Computed values

| compound | space group | case | observed | functional | result |
|---|---|---|---|---|---|
| intermetallic NbRu | Cmmm | - | - | PBEsol | density 10.42 g/cc; average nearest-neighbour interatomic distance 2.643 Å; cell parameter a 3.261 Å; cell parameter along the b axis 4.558 Å; c 4.159 Å; shortest interatomic distance involving Ru 2.643 Å |
| CuAlSiSe4 | I-4 | +3% equibiaxial strain in (001) | - | PBE | volume per atom 24.0 Å³/atom |
| ordered Mg0.5Zn0.5F2 | Cmmm | - | - | LDA | bulk elastic modulus 123 GPa |
| β-Sn3N4 | - | - | - | PET-MAD-S 1.6 (machine-learned potential) | lowest q = 0 optical phonon frequency ν_opt (minus sign if imaginary) 42.12 cm⁻¹ |
| face-centered cubic Pd | - | - | transverse speed of sound = 1900 m/s (fcc), Debye temperature = 278.3 K (polycrystal, calorimetric, Heat capacity at 1.4-4.2 K) | PBEsol | S-wave velocity of the polycrystalline material 2.089 km/s; Debye temperature from elastic constants 287.9 K |
| ZrTaCSi | R3m | - | - | SevenNet-l3i5 (machine-learned potential) | C44 98.37 GPa; Poisson's ratio (Hill) 0.299; polycrystalline longitudinal elastic wave velocity vl 5.711 km/s; S-wave velocity of the polycrystalline material 3.060 km/s; Debye temperature from elastic constants 412.0 K |
| MnZnCl2Br2 | C2/m | - | - | rVV10 | lowest q = 0 optical phonon frequency ν_opt (minus sign if imaginary) 59.30 cm⁻¹ |
| In | I4/mmm | - | bulk modulus = 39.3 GPa (298 K) | PBEsol | bulk elastic modulus 43 GPa |
| platinum silicide (PtSi) | Fm-3m | - | - | PBE | bulk elastic modulus 164 GPa |
| Y3ScIn4Ga4N12 | P3m1 | lattice parameters set to Y3ScIn4Al4N12 values | - | HSE06 | theoretical minimum direct band gap 2.727 eV |
| tungsten molybdenum sulfide (W2MoS6) | - | atomically thin sheet, uniaxially strained by +4.8% along a shortest lattice vector | - | r2SCAN | conduction-band effective mass 0.35 m0 |
| lanthanum scandium oxide (LaScO3) | P3m1 | lattice parameters set to LaLuO3 values | unstrained LaScO3 (Pnma): band gap = 6.0 eV (onset of optical conductivity) | GW (G0W0 from PBE) | theoretical energy band gap 5.27 eV |
| B2 CoAl | Pm-3m | - | - | PBE | volume per atom 11.7 Å³/atom |
| rock-salt HfN | Fm-3m | - | shear modulus = 174 GPa (rock salt), Young's modulus = 498 GPa (rock salt, orientation average from single-crystal elastic constants), C11 = 679 GPa (rock salt), C12 = 119 GPa (rock salt) | PBEsol | density of states within about 0.2 eV of the Fermi energy 0.302 states/eV per atom; avg. Fermi velocity vF 10.99 10⁵ m/s; shear modulus (VRH average) 170.6 GPa; polycrystalline Young's modulus (Hill) 428.6 GPa; C11 654.6 GPa; C12 111.8 GPa |
| zirconium carbide (ZrC) | R3m | - | - | PBE | theoretical energy band gap 0.60 eV |
| MgO2 | R-3m | - | MgO2 (Pa-3): optical gap = 4.41 eV (nanostructure, UV-Vis absorption) | PW91 | theoretical energy band gap 2.34 eV |